Simulation summary

At the LDA level, Rb4KH5 (space group R-3m) (-1% biaxial strain in the (0001) plane) shows a mean atomic volume of 23.4 Å³ per atom.
At the r²SCAN level, ZrAg<sub>5</sub>O<sub>3</sub> (space group P31m, #157) shows a wavenumber of the lowest-lying optical phonon at the Brillouin zone centre (negative if imaginary) of 52.64 1/cm.
At the PBEsol level, Ba<sub>2</sub>CdBi<sub>2</sub> (space group Cmc2<sub>1</sub>, #36) shows a density ρ of 6.957 g/cc, a mean NN distance of 3.180 Å, an a of 4.975 Å, a b-axis length of 18.42 Å, a c-axis length of 8.388 Å and a mean distance between the Ba site and its first-shell neighbors of 3.784 Å.
At the r²SCAN level, TiZr2Si2 (space group P4/mbm) (on the lattice of TiTa2Si2) shows an intrinsic resistivity at 300 K of 33.2 uOhm cm.
At the PBEsol level, CaBiO<sub>2</sub>I (space group Cmcm, #63) shows a mean atomic volume of 21.0 Å³ per atom.
At the optB86b-vdW level, Ta<sub>2</sub>MoC<sub>2</sub>Si (space group I4mm, #107) shows a DOS near E<sub>F</sub> (about ±0.2 eV) of 0.490 states/eV per atom.
According to GFN1-xTB (tight binding), SnGe12Si3 (space group P3m1) (+3% biaxial strain in the (0001) plane) has a mean atomic volume of 25.3 Å³ per atom.
According to r2SCAN+SOC, LaMoNAs (space group P4/nmm, #129) (remark: doubtful: it includes the strain energy of another functional's geometry) has a formation energy per atom of -0.79 eV/atom.
According to MACE-MPA-0 (machine-learned potential), Yb6NbO12 (space group R-3) has a VRH shear modulus G of 31.11 GPa, a Young's modulus (Voigt–Reuss–Hill average) of 82.36 GPa, a C<sub>11</sub> of 142.9 GPa, a C<sub>12</sub> of 71.35 GPa, a C<sub>13</sub> of 44.86 GPa and a C<sub>33</sub> of 107.8 GPa.
At the HSE06 level, Cs4Pt2S2TeSe (space group Cm) (at 6 GPa) shows a theoretical electronic band gap of 2.04 eV.
According to SG4, GeB (space group Iba2, #45) has a theoretical electronic band gap of 0.00 eV.
At the r²SCAN level, SrPbO<sub>3</sub> (strontium metaplumbate) (space group R-3, #148) shows a mean atomic volume of 15.9 Å³ per atom. Experiment gives SrPbO3 (Pnma) a volume of 14.54 Å³/atom (diffraction).